DFT results

Crystal	Symmetry	System	Functional	Volume [Å³ per atom]	measured
ordered Mg0.5Zn0.5O	R3m	(0001) in-plane biaxial strain of +1%	DFT-PBEsol	12.0	-
Fe1 La2 O6 Zn1	R-3	external pressure of 10 GPa	DFT-PBEsol	10.9	-
monoclinic beta-MoO3	-	-	DFT-HSE06	13.8	MoO3 (Pnma): volume = 12.69 Å³/atom (diffraction)
Bi1 Cl1 S2 Sr1	C2/m	-	WC	28.5	-
Mg2 Pb1 Se3	C2/m	-	PBE0+SOC	23.3	-
ZrTaHf2	Fm-3m	-	DFT-PBEsol	20.3	-
Mo1 Zr5	C2/m	(001) in-plane biaxial strain of +1.2%	DFT-PBEsol	21.1	-
Bi1 In1 Sb2 Se6	R3m	-	rVV10	28.2	-